First-principles data

crystal; symmetry; case; method; remark; result; observed
antifluorite lithium oxide; -; under an applied pressure of 6 GPa; rigid-ion Morse (force field); -; mean atomic volume 7.9 Å3/atom; Li2O (Fm-3m) at ambient pressure: volume = 8.26 Å³/atom (diffraction)
HfNbN2; P-6m2; -; optB88-vdW; -; mean atomic volume 11.5 Å3/atom; -
K2TaBiO6; Amm2; -; r2SCAN; -; electronic density of states near the Fermi level (within about 0.2 eV) 0.200 states/eV per atom; -
Sc2SeTe2; -; sheet, +1% uniaxial strain in its plane, at right angles to a shortest lattice vector; PBE; doubtful; electron band mass 0.56 m0; -
NbMoTe4; P-6m2; -; r2SCAN; -; electronic density of states near the Fermi level (within about 0.2 eV) 0.516 states/eV per atom; -
CoPt3Ni2; C2/m; (001)-plane biaxial strain: +0.75%; EAM (force field); -; mean atomic volume 12.8 Å3/atom; -
rock-salt vanadium nitride; -; -; vdW-DF-cx; -; electronic density of states near the Fermi level (within about 0.2 eV) 0.834 states/eV per atom; -
La3FeAl2O9; Cmmm; (001)-plane biaxial strain: +3%; LDA; -; "electronic density of states near the Fermi level (within about 0.4 eV) 0.155 states/eV per atom; degree of spin polarisation around EF -66.07 %; highest spin moment of any atom 3.503 Bohr magnetons"; -
In2AsSb; Pmn21; -; PBEsol; -; compression modulus 48 GPa; -
InGa7Se4S4; Cm; -; HSE06@PBE; -; calculated min. direct gap 1.836 eV; -
Cd2HgS3; P3m1; -; Stillinger-Weber (force field); -; mean atomic volume 24.9 Å3/atom; -
indium monofluoride; -; sheet; vdW-DF-cx; -; electron band mass 0.46 m0; -
spinel magnesium orthosilicate; -; -; PBEsol; -; calculated band-gap energy 4.65 eV; Mg2SiO4 (forsterite, Pnma): band gap = 8.4 eV (single crystal)
MoW3S2Se6; -; sheet, isotropic in-plane strain of +3%; HSE06@PBE; -; calculated min. direct gap 1.690 eV; -
mercury; P6/mmm; -; LDA; -; mean atomic volume 22.8 Å3/atom; Hg (P21/c): volume = 45.13 Å³/atom (diffraction)
zinc metastannate; R3c; -3.6% (0001) biaxial strain, out-of-plane dimension fixed; rev-vdW-DF2; -; electron band mass 0.20 m0; -
Mg2PbSbBr3; P4/mmm; under an applied pressure of 2 GPa; MACE-MPA-0 (machine-learned potential); -; mean atomic volume 29.5 Å3/atom; -
PbSiAs2; -; sheet; PBE+D3(BJ); doubtful; ionization potential 3.78 eV; -
Ca2Cr2O5; Pbam; -; r2SCAN; not the ground state; E_f -2.68 eV per atom; -
SrCaTi2O6; I-42m; (001)-plane biaxial strain: +1.6%; PBEsol; doubtful; hole eff. mass (directional harmonic avg.) 1.835 m0; -
SnSSe; -; sheet; LDA; without LO-TO splitting; maximum zone-center phonon frequency (no LO-TO splitting) 332 cm-1; -
PZT 50/50; Amm2; (001)-plane biaxial strain: +3%; PBEsol; -; mean atomic volume 14.1 Å3/atom; -
hexagonal close-packed zirconium; -; shear strain of +1.12% between the [0001] and [1-100] directions; PBE; -; "electronic density of states near the Fermi level (within about 0.2 eV) 1.028 states/eV per atom; Fermi-surface average of vF 3.225 10⁵ m/s; energy difference ΔE with respect to the unstrained lattice 0.230 meV per atom; shear component of the stress tensor 0.289 GPa"; -
HfZrN2; P4/mmm; ε_[100] = -1%, uniaxial; rev-vdW-DF2; -; mean atomic volume 11.8 Å3/atom; -